Simulation summary

| crystal | space group | functional | result | experiment |
|---|---|---|---|---|
| SrBeO2 | R-3c | PBE0 | theoretical least direct gap 6.27 eV; density 4.08 g/cm³ | - |
| Tl3In3TeS2 | P31m | r2SCAN+rVV10 | theoretical least direct gap 0.93 eV | - |
| double perovskite Cs2NaInF6 | - | HSE06 hybrid DFT | theoretical least direct gap 7.87 eV | - |
| Zn2VN3 | Cmc21 | r2SCAN+rVV10 | theoretical least direct gap 1.62 eV | Zn2VN3 (alloy, P63mc): band gap = 2.15 eV (film, optical transmittance edge) |
| Ce(HPO3)2 | P-3m1 | HSE06 hybrid DFT | theoretical least direct gap 3.24 eV | - |
| Cs6CdPb8 | R-3 | r2SCAN+rVV10 | theoretical least direct gap 1.05 eV | - |
| MnAs2 | I2_12_12_1 | HSE06 hybrid DFT | theoretical least direct gap 1.31 eV | - |
| BaMg(CO3)2 | R-3 | HSE06 hybrid DFT | theoretical least direct gap 6.27 eV | - |
| AuCN | P6mm | HSE06 hybrid DFT | theoretical least direct gap 2.34 eV | - |
| RbZnF3 | P6_3/mmc | HSE06 hybrid DFT | theoretical least direct gap 7.08 eV | - |
| CsHfIO6 | P4_122 | HSE06 hybrid DFT | theoretical least direct gap 2.39 eV | - |
| RbHTe | Pmc21 | r2SCAN+rVV10 | theoretical least direct gap 2.30 eV | - |
| ThHfN2F2 | P21 | HSE06 hybrid DFT | theoretical least direct gap 4.27 eV; density 8.48 g/cm³ | - |
| LiAg3O2 | Ibam | HSE06 hybrid DFT | theoretical least direct gap 1.84 eV | - |
| BaCuInS3 | Cmcm | HSE06 hybrid DFT | theoretical least direct gap 1.44 eV | - |
| KBeAs | C2/m | HSE06 hybrid DFT | theoretical least direct gap 2.18 eV; density 2.76 g/cm³; energy above competing phases -92 meV/atom | - |